r2SCAN+U gives Cr₂MoO₆ (P321) a formation energy from the elements of -2.1 eV per atom.

DFT (r2SCAN) predicts that orthorhombic YAlO₃ has a formation energy from the elements of -3.6 eV per atom. In experiments on it, the formation enthalpy is -1813.4 kJ/mol (perovskite, 298 K).

r2SCAN+rVV10 predicts that NaSrZr₂Zn₆ (R3m) has a formation energy from the elements of -0.2 eV per atom.

DFT (r2SCAN) gives IrGe (Pnma) a formation energy from the elements of -0.3 eV per atom. As measured, it has a formation enthalpy of -66.2 kJ/mol, or -0.343 eV per atom (by direct synthesis calorimetry).

DFT (r2SCAN) predicts that YPd₂In (I4/mmm) has a formation energy from the elements of -0.8 eV per atom.

DFT (r2SCAN) predicts that ZrMn₃SnB (P6/mmm) has a formation energy from the elements of -0.2 eV per atom.

DFT (r2SCAN) predicts that Ta₄Ni₁₂C (Cmmm) (spin-unpolarized) has a formation energy from the elements of -0.2 eV per atom.

r2SCAN+rVV10 gives Sb₂SiSe₄ (P4₂/m) a formation energy from the elements of -0.3 eV per atom.